| Formula | Space group | Functional | Volume [Å³ per atom] | experimental value |
|---|---|---|---|---|
| stannite-type copper cobalt tin sulphide | - | r²SCAN+rVV10 | 19.1 | volume = 19.63 Å³/atom (diffraction) |
| cubic boron nitride (BN) | F-43m, #216 | LAK | 6.0 | volume = 5.91 Å³/atom (diffraction) |
| hexagonal Cs2 O12 Te1 W3 | P6_3, #173 | revPBE+D3 | 16.6 | volume = 16.03 Å³/atom (296 K, diffraction) |
| LiLuF4 | I41/a | MS2 | 11.5 | - |
| monoclinic tetrachlorotitanium (TiCl4) | P2_1/c, #14 | BEEF-vdW | 34.2 | volume = 29.62 Å³/atom (150 K, diffraction) |
| Co2TiGa | Fm-3m | AM05 | 11.9 | volume = 12.47 Å³/atom (diffraction) |
| rock-salt YbSe | Fm-3m | revPBE+D3 | 23.5 | volume = 26.09 Å³/atom (diffraction) |
| TiRh | P4/mmm | revTPSS | 14.5 | volume = 14.60 Å³/atom (diffraction) |